r²SCAN+rVV10 predicts that a two-dimensional crystal of ordered CrI0.5Br2.5 (+1% biaxial strain in its plane) (remark: doubtful) has an IP of 6.75 eV.
PET-MAD-S 1.6 (machine-learned potential) gives 413 MAX phase Ti4AlN3 a lowest zone-center optical phonon frequency (negative if imaginary) of 70.27 1/cm.
DFT-PBEsol predicts that orthorhombic Fe2PtPd (space group Cmmm, orthorhombic) (at 4 GPa) has a calculated band gap Eg of 0.00 eV.
DFT-PBE predicts that monoclinic ordered Na0.25Li0.75H2N (space group C2, monoclinic) (at 4.5 GPa) has an average electron effective mass of 0.53 mₑ.
RPBE predicts that trigonal SrNbSbS6 (space group P312, trigonal) (remark: doubtful) has a DOS near EF (about ±0.2 eV) of 0.066 states/eV per atom.
MACE-MPA-0 (machine-learned potential) predicts that monoclinic Na2CO3 (+2.4% biaxial strain in the (001) plane, other dimensions held) has a strain energy per atom of 5.688 meV per atom and an average in-plane stress (tensile positive) of 2.926 GPa.
DFT-PBEsol predicts that Cd2MnZnS4 (space group Cm) has a V/N of 22.5 Å³ per atom.
PET-MAD-S 1.6 (machine-learned potential) gives rhombohedral ordered Mg0.6Zn0.4O (space group R-3m, rhombohedral) (at 4 GPa) a V/N of 9.3 Å³ per atom.
PW91 gives monoclinic Ag2Cu3InSn2 (space group Pm, monoclinic) (at 4.5 GPa) a calculated band gap Eg of 0.00 eV.
As measured, unstrained BaAgAs (P63/mmc) has a = 4.607, c = 8.915 Å (powder XRD). DFT-r2SCAN gives hexagonal BaAgAs (space group P6_3/mmc, hexagonal) (+1.5% biaxial strain in the (10-10) plane) a c-axis length of 9.138 Å, a density ρ of 6.235 g/cc, a mean nearest-neighbour (NN) spacing of 2.938 Å, a shortest Ba–X distance (X in the first shell) of 3.493 Å, a longest Ba bond length in the first coordination shell of 3.536 Å and a strain perpendicular to the (10-10) plane of -0.792 %.
Measurements on CuScO2 (P63/mmc) find a = 3.219, c = 11.404 Å (300 K, diffraction). DFT-PBEsol gives 2H-CuScO2 a density ρ of 4.626 g/cc, a mean nearest-neighbour (NN) spacing of 1.890 Å, a unit cell dimension a of 3.207 Å, a c-axis length of 11.32 Å and an average Sc-site bond length (6 nearest neighbors) of 2.111 Å.
MACE-MPA-0 (machine-learned potential) gives orthorhombic Ag6AlSb (space group Pmm2, orthorhombic) a V/N of 18.7 Å³ per atom.
GFN1-xTB (tight binding) predicts that trigonal InGa5P6 (space group P3m1, trigonal) has an elastic constant C44 of 29.92 GPa, a ν_VRH of 0.285, a HV (empirical estimate) of 5.390 GPa, a longitudinal wave velocity of the polycrystalline aggregate of 5.507 km s⁻¹, a vt (polycrystal) of 3.018 km s⁻¹ and an elastic Debye temperature θD of 352.6 K.
Experimentally, CdF2 (Fm-3m) has a volume of 13.03 Å³/atom (diffraction). DFT-r2SCAN gives tetragonal CdF2 (space group P4_2/mnm, tetragonal) a V/N of 15.4 Å³ per atom.
In experiments on Ga0.5Al1.5O3 (alloy, R-3c), the band gap is 7.88 eV (film, XPS energy-loss onset). DFT-HSE06 predicts that rhombohedral ordered Ga0.5Al1.5O3 (space group R3, rhombohedral) (+4.5% shear strain between [1-100] and [11-20]) has a calculated minimum vertical band gap of 6.333 eV.
DFT-PBE gives rhombohedral In2NP (space group R3m, rhombohedral) a formation enthalpy of 0.10 eV/atom.
DFT-PBE predicts that BaCaTi2O6 (space group P4mm) (+3% biaxial strain in the (001) plane) has a V/N of 12.8 Å³ per atom.
DFT-PBEsol predicts that cubic CsSnF3 (space group Pm-3m, cubic) has a formation enthalpy of -2.47 eV/atom.
DFT (LDA) predicts that L12 TiPd3 has an average electron speed at the Fermi level of 2.621 10⁵ m/s, a G_VRH of 107.3 GPa, a VRH Young's modulus of 278.4 GPa, an elastic constant C11 of 329.7 GPa, an elastic constant C12 of 178.2 GPa and an elastic constant C44 of 135.6 GPa.
optB88-vdW predicts that trigonal In2Ga2N3As (space group P3m1, trigonal) (remark: doubtful: the k-mesh, or the interpolation on it, may be too coarse) has a DOS near EF (about ±0.2 eV) of 0.186 states/eV per atom.
DFT-r2SCAN predicts that NaGa3Al (space group P6/mmm) has a density ρ of 4.538 g/cc, a mean nearest-neighbour (NN) spacing of 2.802 Å, a unit cell dimension a of 5.552 Å, a c-axis length of 7.103 Å and an average Ga-site bond length (2 nearest neighbors) of 2.715 Å.
DFT-PBE predicts that La4Y2O9 (space group C2/m) (+3% biaxial strain in the (001) plane) (remark: doubtful) has a harmonic mean of the directional hole effective masses of 3.965 mₑ.
PBE+U predicts that Pr2MnGe2O8 (space group Imm2) has a V/N of 13.5 Å³ per atom.
DFT-PBE predicts that hexagonal WP (space group P-6m2, hexagonal) has an incompressibility of 237 GPa.
EAM (force field) predicts that monoclinic TaMo7 (space group C2/m, monoclinic) has a G_VRH of 117.2 GPa, a VRH Young's modulus of 305.3 GPa, a ν_VRH of 0.303, a longitudinal wave velocity of the polycrystalline aggregate of 6.094 km s⁻¹, a vt (polycrystal) of 3.240 km s⁻¹ and an elastic Debye temperature θD of 429.0 K.
DFT-r2SCAN gives hexagonal HfRhGe (space group P-62m, hexagonal) (at 2 GPa) a V/N of 16.1 Å³ per atom.
DFT-PBE predicts that TaMnFe4 (space group P-6m2) (remark: doubtful: it includes the strain energy of another functional's geometry) has a formation enthalpy of -0.07 eV/atom.
SevenNet-l3i5 (machine-learned potential) predicts that tetragonal MnFe2Ni9 (space group P4/mmm, tetragonal) (-1.5% biaxial strain in the (110) plane) has a V/N of 10.9 Å³ per atom.
DFT-r2SCAN predicts that fcc Sn (remark: doubtful) has an average electron speed at the Fermi level of 15.64 10⁵ m/s.
Experimentally, unstrained Na4B2O5 (C2/c) has a volume of 11.42 Å³/atom (diffraction). DFT-PBE gives monoclinic Na4B2O5 (space group C2/c, monoclinic) (+1% biaxial strain in the (100) plane) a V/N of 12.0 Å³ per atom.
DFT-PBE predicts that monoclinic Y2In3BN6 (space group Cm, monoclinic) has a V/N of 14.9 Å³ per atom.
DFT-PBEsol predicts that hexagonal Ta3Al3C5 (space group P6_3/mmc, hexagonal) (at 15 GPa) has a volume change of -5.340 %.